MACE-MPA-0 (machine-learned potential) gives cristobalite-type boron phosphate (I-4) (+1% [100] uniaxial strain, lateral dimensions fixed) a strain energy of 0.532 meV atom⁻¹ and a stress along the uniaxial loading direction (positive for tension) of 1.550 GPa.
DFT (PBEsol) gives Cu4 O1 S1 (P-43m) (uniaxial strain ∥ [111]: +2%) (remark: without LO-TO splitting) a top zone-centre optical mode of 613 cm⁻¹.
DFT (PBEsol) predicts that HfNbO4 (P-4m2) has a unit-cell edge length a of 3.541 Å, a c-axis lattice parameter of 5.044 Å, a density ρ of 8.805 g/cc, a mean NN distance of 2.044 Å, a shortest Hf–X distance (X in the first shell) of 2.054 Å and a longest Hf bond length in the first coordination shell of 2.334 Å.
PW91 predicts that Ba1 Ca1 Hf2 O6 (I4mm) (remark: doubtful: it includes the strain energy of another functional's geometry) has a ΔEf of -3.32 eV atom⁻¹.
r2SCAN meta-GGA predicts that KNb2VO7 (Pmc21) has a net magnetic moment μ of 0.18 μB per atom.
TPSS gives Al2 O6 Pb1 Zr1 (R32) (remark: doubtful: it includes the strain energy of another functional's geometry) a ΔEf of -2.65 eV atom⁻¹.
vdW-DF-cx gives Re1 Se4 W1 (P2₁/m) (at p = 6 GPa) a density of states within about 0.4 eV of the Fermi energy of 0.307 states/eV per atom.
PBEsol+U predicts that Cr1 In6 O12 (R-3) has a theoretical energy gap of 1.01 eV.
DFT (PBE) predicts that Au1 Cu1 Sn2 (R3) (+2% equibiaxial strain in (0001), other strain components zero) has a density of states within about 0.4 eV of the Fermi energy of 0.395 states/eV per atom, a strain energy of 8.174 meV atom⁻¹ and a mean in-plane stress σ∥ (positive = tensile) of 3.053 GPa.
DFT (PBEsol) gives Ti3NbCo8 (P-4m2) (-1% uniaxial strain along [110]) an average volume per atom of 11.8 A^3/atom.
Tersoff (force field) gives diamond-cubic Ge (Fd-3m) (at 8 GPa) an average volume per atom of 20.7 A^3/atom. Experimentally, Ge (Fd-3m) at ambient pressure has a volume of 22.63 Å³/atom (diffraction).
DFT-LDA predicts that Ti3Mo3Co7 (R3m) has an average volume per atom of 12.0 A^3/atom.
r2SCAN meta-GGA predicts that Mo1 O12 W3 (I4mm) (uniaxial strain ∥ [001]: +0.8%) has a mean transverse normal strain of -0.125 %.
DFT (PBE) gives Mo5 N8 W3 (Cm) a shortest Mo–X distance (X in the first shell) of 2.149 Å and a longest Mo bond length in the first coordination shell of 2.247 Å.
DFT-LDA predicts that Cd2 S2 Se1 Zn1 (P3m1) ((0001) biaxial strain, ε = +2.25%) has a harmonic mean of the directional hole effective masses of 0.248 m_e.
HSE06 hybrid DFT predicts that a sheet of CdI₂ (cadmium iodide) has a theoretical minimum direct band gap of 3.739 eV.
r2SCAN+D3(BJ) gives Mo3 Se8 W1 (P-6m2) (sheared by +4.5% between the [0001] and [11-20] axes) (remark: without LO-TO splitting) a top zone-centre optical mode of 357 cm⁻¹.
r2SCAN meta-GGA predicts that half-Heusler titanium cobalt antimonide (+2.4% [110] uniaxial strain, lateral dimensions fixed) has a lowest optical-branch frequency at the BZ center (negative for an imaginary mode) of 221.9 cm⁻¹, a direction-averaged optical dielectric constant of 18.77 and a n_avg (long-wavelength limit, mean over directions) of 4.332.
DFT (PBEsol) predicts that Al1 C2 Cu1 O6 (R-3) has a ΔEf of -1.61 eV atom⁻¹.
DFT (PBEsol) predicts that Ge2 Si3 (Imm2) (uniaxial strain ∥ [001]: -0.5%) has an average volume per atom of 21.0 A^3/atom.
DFT (PBE) predicts that Li3 Nb1 S1 Te3 (R3m) has a ΔEf of -0.81 eV atom⁻¹.
DFT (PBE) gives Al1 Ga3 O6 (R3) a unit-cell edge length a of 5.001 Å, a c-axis lattice parameter of 13.51 Å, a density ρ of 5.656 g/cc, a mean NN distance of 1.927 Å, a shortest O–X distance (X in the first shell) of 1.897 Å and a longest O bond length in the first coordination shell of 2.128 Å.
rVV10 gives Se4 Sn1 W1 (P3m1) a unit-cell edge length a of 3.691 Å, a c-axis lattice parameter of 12.47 Å, a density ρ of 6.978 g/cc and a mean NN distance of 2.673 Å.
PBEsol+U gives CsAu3O2 (P-3m1) (remark: doubtful: it relaxed to a cell whose proportions differ from the given one's by over 8%) a Debye characteristic temperature from elastic data of 103.9 K.
DFT (PBE) predicts that a sheet of VOBrI has an ionization energy of 5.69 eV.
DFT (PBE) gives a sheet of TiS₂ (titanium disulfide) an ionization energy of 5.90 eV.
r2SCAN meta-GGA predicts that Ag1 Co1 La4 O8 (Cmmm) has a net magnetic moment μ of 0.00 μB per atom.
DFT (PBEsol) gives Ni2 Si2 Y1 (I4/mmm) (uniaxial strain ∥ [100]: -0.8%) a density of states within about 0.2 eV of the Fermi energy of 0.621 states/eV per atom, a strain energy of 0.696 meV atom⁻¹ and a stress along the uniaxial loading direction (positive for tension) of -1.594 GPa.
PET-MAD-S 1.6 (machine-learned potential) gives Hg1 Se2 Zn1 (R3m) (+2.4% equibiaxial strain in (11-20), other strain components zero) a strain energy of 11.23 meV atom⁻¹ and a mean in-plane stress σ∥ (positive = tensile) of 2.708 GPa.
PET-MAD-S 1.6 (machine-learned potential) gives Cu1 F3 Li2 (I4/mmm) (remark: doubtful: it relaxed to a cell whose proportions differ from the given one's by over 8%) an incompressibility of 79 GPa.
LAK predicts that SrHF (F-43m) (+1.5% biaxial strain in the (001) plane, other dimensions held) has a theoretical energy gap of 4.84 eV.
PET-OMat-S (machine-learned potential) gives MoC (molybdenum monocarbide) (P6₃/mmc) an average volume per atom of 12.0 A^3/atom.